Computed values

1. Ag2GeS3 [Cmc21]: HSE06 calculated VBM–CBM gap 1.64 eV [expt.: band gap 1.98 eV (optical absorption edge)]